DFT results

Hf4Pt3Au (#6); LDA (remark: doubtful: it includes the strain energy of another functional's geometry); formation energy -1.0 eV/atom
SrLaAu4Sn4 (P4mm); LDA (remark: doubtful: it includes the strain energy of another functional's geometry); formation energy -0.7 eV/atom
HfPt (#51); PBEsol; formation energy -1.0 eV/atom; vs measured: HfPt (Cmcm): formation enthalpy -226 kJ/mol (experimental value quoted from Gachon et al.)
AgCuHgGeTe4 (#40); r2SCAN; formation energy -0.1 eV/atom
MnRh2In4 (#123); PBEsol; formation energy -0.2 eV/atom
Pb2H6Zn (#14); HSE06 (remark: doubtful: it includes the strain energy of another functional's geometry); formation energy 0.4 eV/atom
SrTlO6I (#149); PBEsol (remark: doubtful: two programs disagree under PBEsol); formation energy -1.2 eV/atom
Sb6SeTe8 (#156); r²SCAN+rVV10; formation energy -0.1 eV/atom
ordered As2Se0.5S0.5 (#164); optPBE-vdW; formation energy 0.0 eV/atom
La2NiAl4Si2 (#139); MACE-MPA-0 (machine-learned potential); formation energy -0.6 eV/atom
B1 hafnium mononitride; HSE06; formation energy -1.8 eV/atom; vs measured: formation enthalpy -88.24 kcal/mol (cubic)
Pt2CuAl4 (#166); SevenNet-0 (machine-learned potential); formation energy -0.8 eV/atom
UGa (#65), input structure: Cmmm, No. 65; LDA; formation energy 0.1 eV/atom
PtPdSn4 (#123); SCAN (remark: doubtful: it includes the strain energy of another functional's geometry); formation energy -0.4 eV/atom
L12 Cu3Ag (Pm-3m); PBEsol; formation energy 0.1 eV/atom
Pb2FeBiO6 (#225); LAK (remark: doubtful: it includes the strain energy of another functional's geometry); formation energy -1.3 eV/atom
Pd5AgSe (P4/mmm); r2SCAN; formation energy -0.2 eV/atom
CuAl5Se8 (#216); PET-OMat-S (machine-learned potential); formation energy -0.8 eV/atom
CaZnPH (R-3m); RPA@r²SCAN (remark: doubtful: it includes the strain energy of another functional's geometry); formation energy -0.8 eV/atom
LaBiTe (#129); PET-OMat-S (machine-learned potential); formation energy -1.2 eV/atom
LuSb2O4Cl (#123); r2SCAN; formation energy -2.2 eV/atom
ordered Hf2Pt2In0.5Ga0.5Sb (#82); PET-OMat-S (machine-learned potential); formation energy -0.9 eV/atom
YPt2Ge2 (#139); r2SCAN; formation energy -0.9 eV/atom
NbNiPd (#59); rMS-RPBEl (remark: doubtful: it includes the strain energy of another functional's geometry); formation energy -0.3 eV/atom
TaAu3 (#225); r2SCAN; formation energy 0.0 eV/atom
MnFe3 (#194); AM05 (remark: doubtful: it includes the strain energy of another functional's geometry); formation energy -0.1 eV/atom
InSc3STe5 (#8); BEEF-vdW; formation energy -1.1 eV/atom
Mg2GdAg (I4/mmm); PBEsol; formation energy -0.1 eV/atom
Sn3Sb2Se6 (#162); MACE-MPA-0 (machine-learned potential); formation energy -0.3 eV/atom
VNbFe4 (#216); SevenNet-0 (machine-learned potential); formation energy -0.2 eV/atom
CoNiPt2 (P-6m2); r2SCAN (remark: doubtful: it includes the strain energy of another functional's geometry); formation energy -0.1 eV/atom
YbCuGe (#194); r2SCAN; formation energy -0.6 eV/atom